Calculated properties

With PBEsol, we obtain for a Fe4CoPt2Ni(110) slab (space group P4mm, tetragonal) (5.7 Å film) a work function φ of 5.0 eV.

With PET-OMat-S (machine-learned potential), we obtain for Ti2ZrNi4Si4 (space group Immm) an enthalpy of formation of -0.8 eV/atom.

With r2SCAN, we obtain for Sr7CaNi2S12 (space group R32) an electron effective mass m* of 0.70 m_0.

Calculations on P_S (site 3 of 3) in CdZn3S3Te (space group Cm, monoclinic) (1 in 12) with LDA (remark: doubtful) yield a net spin magnetization integrated over the cell of 0.000 μB and a largest local magnetic moment (spin contribution) of 0.000 μB.

Calculations on a SrCO3(110) slab (space group Ama2, orthorhombic) (8.0 Å film) with LDA (remark: doubtful: it includes the strain energy of another functional's geometry) yield a γ_surf of 0.6 J m⁻².

Calculations on In_Hg in CsNaHgS2 (space group Cmme, orthorhombic) (1 in 6) with LDA yield a net spin magnetization integrated over the cell of 0.921 μB and a largest local magnetic moment (spin contribution) of 0.319 μB.

With r2SCAN+D3(BJ), we obtain for SrTa2Nb2O6 (space group P4/mmm, tetragonal) a density of states within about 0.4 eV of the Fermi energy of 0.211 states/eV per atom.

Calculations on Au5Sn4 (space group I4/m, tetragonal) with PBEsol (remark: without LO-TO splitting) yield a maximum zone-center phonon frequency (no LO-TO splitting) of 166 cm^-1.

With OFR2, we obtain for Sr3Nb4O12 (space group Im-3, cubic) a density of states within about 0.4 eV of the Fermi energy of 0.176 states/eV per atom.

With r2SCAN, we obtain for Ag_Ir (next to 4 Ir and 4 Ni) in La2Ir5Ni5 (space group Pmmm, orthorhombic) (20% Ag) a density of states within about 0.4 eV of the Fermi energy of 0.980 states/eV per atom.

Calculations on RbAlSe2 (space group Ama2, orthorhombic) with r2SCAN (remark: doubtful) yield a hole effective mass m_h* harmonically averaged over directions of 1.942 m_0.

Calculations on neutral Ag_i in Ca6Ag16N (space group Im-3m, cubic) (46-atom cell) with r2SCAN yield a max. displacement of host atoms of 1.215 Å.

With r2SCAN, we obtain for a (001) film of GeO2 (about 10 Å thick) an E_vac − E_CBM of 5.4 eV.

With r2SCAN+D3(BJ), we obtain for As3PTe6 (space group Cm, monoclinic) an enthalpy of formation of 0.1 eV/atom.

Calculations on In_Cd in cubic perovskite RbCdF3 (1 in 7) with PBEsol yield a substitution energy E_sub of 0.1 eV.

With TASK, we obtain for a CaYAuGe(110) slab (space group F-43m, cubic) (5.0 Å film) a valence band maximum below the vacuum level of 2.8 eV.

Calculations on neutral v_P (next to 1 Ga and 3 In) in In2Ga4P3Sb3 (space group P3m1, trigonal) (48-atom cell, from the pure elements) with MS-B86bl (remark: doubtful: it includes the strain energy of another functional's geometry) yield a formation energy of 2.3 eV.

Calculations on cubic antiperovskite Sr3NBi with r2SCAN yield a lattice parameter a of 5.230 Å, a D_calc of 5.640 g/cc, a mean nearest-neighbour distance of 2.832 Å and an average bond length from Bi to its 12 closest atoms of 3.698 Å. In the lab, it shows a = 5.207 Å (Guinier powder XRD).

Calculations on In4Ga3BSb8 (space group P3m1, trigonal) with LDA yield an average volume per atom of 29 Å³/atom.

Calculations on a (100) slab of TiCo2Al2 (about 11 Å thick) with HSE06 yield a theoretical energy gap of 0.0 eV.

With PBEsol, we obtain for neutral v_Ti (next to 1 Al, 8 Ru and 5 Ti) in Ti2Ru3Ni2Al3 (space group P4mm, tetragonal) (40-atom cell, from the pure elements) a formation energy of 4.3 eV.

Calculations on N_O (site 1 of 5) in Sr4Ti4O11 (space group Pmm2, orthorhombic) (1 in 22) with HSE06 yield a density of states within about 0.4 eV of the Fermi energy of 0.164 states/eV per atom, a spin polarization near E_F of 37.94 %, a net spin magnetization integrated over the cell of 2.942 μB and a largest local magnetic moment (spin contribution) of 0.206 μB.

With PET-OMat-S (machine-learned potential), we obtain for TiTaIr2 (space group P4/mmm) a modulus of rigidity (Hill average) of 93.59 GPa, a Young's modulus E in the Hill approximation of 248.6 GPa, an elastic tensor component C11 of 400.2 GPa, an elastic tensor component C12 of 137.4 GPa, an elastic tensor component C13 of 183.5 GPa and an elastic tensor component C33 of 363.0 GPa.

Calculations on an Ir3Ga2Al(110) slab (space group P4/mmm, tetragonal) (8.5 Å film) with r2SCAN yield a mean nearest-neighbour distance of 2.552 Å, a slab thickness d between the centres of the outermost atoms of 6.863 Å and a shortest interatomic contact of 2.502 Å.